Simulation summary

Within DFT-r2SCAN, tetragonal AgGaMg2Te4 (space group I-42m) is found to have a computed Eg of 1.71 eV.
cubic BKMgO3 (space group P213) was studied in DFT-HSE06, where its computed Eg equals 6.23 eV.
Within HSEsol, cubic CuGe7Sc16Se32 (space group P-43m) is found to have a computed Eg of 0.00 eV.
tetragonal Li6O7Si2 (space group P-421m) was studied in DFT-r2SCAN, where its computed Eg equals 5.57 eV.
triclinic F48In8MoP7 (space group P-1) was studied in DFT-HSE06, where its computed Eg equals 2.31 eV.
monoclinic AuO8Ta3 (space group P21/c) was studied in DFT-HSE06, where its computed Eg equals 2.75 eV.
triclinic LiMoS2 (space group P-1) was studied in DFT-r2SCAN, where its computed Eg equals 1.17 eV.
orthorhombic Ba7Cu24LuO32 (space group Fmmm) was studied in r²SCAN+U, where its computed Eg equals 0.00 eV.
Within DFT-r2SCAN, AgBi2As (space group P4mm) is found to have a computed Eg of 0.00 eV.
Ca4TiN4 (space group P-1) was studied in DFT-HSE06, where its computed Eg equals 2.48 eV.
Within DFT-HSE06, Li3BaMnN3 (space group R-3) is found to have a computed Eg of 2.23 eV.
Within DFT-HSE06, monoclinic Cu2GeHgSe3Te (space group Cm) is found to have a computed Eg of 0.43 eV.
monoclinic BeO16Zn15 (space group Cm) was studied in r²SCANh, where its computed Eg equals 2.36 eV.
MgGaAlTe4 (space group I-4) was studied in DFT-HSE06, where its computed Eg equals 2.23 eV.
Ho2CuSi4O12 (space group P-1) was studied in DFT-HSE06 (remark: 4f levels left out), where its computed Eg equals 4.52 eV.
Mo3Se4 (space group R-3) was studied in DFT-HSE06, where its computed Eg equals 0.00 eV. In experiments on it, the band gap is 0 eV (Chevrel phase, a metal, no gap).
pyrochlore In2O7Pt2 was studied in DFT-HSE06, where its computed Eg equals 3.83 eV.
monoclinic Ag2CdS3SeSi (space group Cm) was studied in evGW0, where its computed Eg equals 2.18 eV.
Within DFT-HSE06, cubic ordered Ga0.25Al0.75Sb (space group P-43m) is found to have a computed Eg of 1.12 eV.
calcite-type ScBO3 (space group R-3c) was studied in DFT-HSE06, where its computed Eg equals 6.34 eV.
Within an optimally tuned hybrid with spin-orbit coupling, beta-GaLiO2 is found to have a computed Eg of 6.42 eV. Experimentally, it has a band gap of 5.6 eV (powder, optical band gap).
tetragonal CdCu2S4Sn (space group I-4) was studied in DFT-HSE06, where its computed Eg equals 1.05 eV. When CdCu2S4Sn (tetragonal, I-42m) is measured, the band gap is 1.39 eV.
tetragonal As4Nb5 (space group I4/m) was studied in DFT-r2SCAN, where its computed Eg equals 0.00 eV.
HfV2O6 (space group Pbcn) was studied in HSEsol, where its computed Eg equals 1.93 eV.
orthorhombic BiO4Sb (space group Pnna) was studied in DFT-HSE06, where its computed Eg equals 4.26 eV.
orthorhombic AgCrS4Zr (space group Imma) was studied in DFT-HSE06, where its computed Eg equals 1.41 eV.
Within DFT-HSE06, triclinic In15ReS8Se16 (space group P1) is found to have a computed Eg of 1.42 eV.
triclinic CoPd7Si8 (space group P-1) was studied in DFT-r2SCAN, where its computed Eg equals 0.00 eV.
Within DFT-HSE06, rhombohedral B6NaNbO18Sr6 (space group R-3) is found to have a computed Eg of 4.58 eV.
monoclinic Co3Si2U (space group C2/m) was studied in r²SCAN+rVV10, where its computed Eg equals 0.00 eV.
Within DFT-HSE06, cubic PdSi64 (space group P-43m) is found to have a computed Eg of 1.12 eV.
Ba4Fe4O11 (space group Cmmm) was studied in DFT-HSE06, where its computed Eg equals 2.01 eV.